Compound; Symmetry; System; Method; Remark; Result; measured
CdTiCl6; -; Nb-for-Ti substitution (NbTi) in a sheet, 1 out of 4; PET-OMat-S (machine-learned potential); -; substitution energy 1.49 eV; -
Cd2NF; R-3m; (11-20) surface, 6.9 Å film; PBEsol; -; surface energy 0.97 J/m2; -
Sr4HfTiZr2O12; P4/m; -; LDA; doubtful: it includes the strain energy of another functional's geometry; energy of mixing from Sr2HfZrO6 and Sr2TiZrO6 in the P4/mcc structure -0.006 meV/atom; -
orthorhombic LaTaN2O; Fmmm; -; HSEsol; -; calculated band gap 1.57 eV; LaTaN2O (C2/m): band gap = 1.99 eV (powder, diffuse reflectance)
monoclinic GaAlS3; C2/m; (001) surface, 20.3 Å thin film; HSE06@PBE; -; ionization potential 7.23 eV; -
T2-Mo5B2Si; -; Cr-for-Mo substitution (CrMo) (4-fold site), dopant: Cr, 10%; PBEsol; -; "lattice constant a 5.942 Å; lattice constant c 10.99 Å; mean distance from the doped site to its 4 nearest neighbours 2.323 Å; change in volume per atom -2.152 %"; -
olivine-type magnesium thioaluminate; -; neutral Mg vacancy defect (VMg), 28-atom host supercell; r2SCAN0; doubtful: the moment doesn't fit the electron count, so bands are partly filled on this k-mesh; "calculated widest gap near the Fermi level 3.575 eV; calculated gap between filled and empty levels 0.000 eV; net spin moment of the cell 1 μB; largest spin moment on one atom 0.239 μB"; undoped MgAl2S4 (Pnma): band gap = 4.14 eV (single crystal, 300 K, optical energy gap)
trigonal YSc2N3; P-3m1; -; SevenNet-0 (machine-learned potential); -; formation energy -1.85 eV/atom; -
orthorhombic Sb2Te3 (diantimony tritelluride); Pnma; -; PBE+D3(BJ); -; electron effective mass 0.20 m_e; -
W3MoSi8; P2/m; -; PBEsol; -; density of states within about 0.4 eV of the Fermi level 0.123 states/eV per atom; -
trigonal In2AsSb; P3m1; Sn-for-Sb substitution (SnSb) (site 1 of 3), 1 out of 9; r2SCAN; -; substitution energy 0.95 eV; -
Ga2AlAs3; Cmc21; (110) surface, 11.8 Å film; r2SCAN; -; calculated band gap 1.61 eV; -
orthorhombic MgSiN2; Pna21; Sb substituting for Si, 1 in 8; PBEsol; -; "lattice constant a 5.412 Å; lattice constant b 6.476 Å; lattice constant c 5.062 Å; mean distance from the doped site to its 4 nearest neighbours 2.073 Å; change in volume per atom 4.044 %"; -
monoclinic InGa2Al3P5N; Cm; -; PET-MAD-S 1.6 (machine-learned potential); -; bulk modulus 86 GPa; -
WMoSe2Te2; P3m1; -; r2SCAN+rVV10; -; "calculated widest gap near the Fermi level 0.556 eV; calculated gap between filled and empty levels 0.556 eV"; -
monoclinic KSbS2; C2/c; (001) surface, 11.7 Å thin film; LDA; -; ionization potential 4.83 eV; -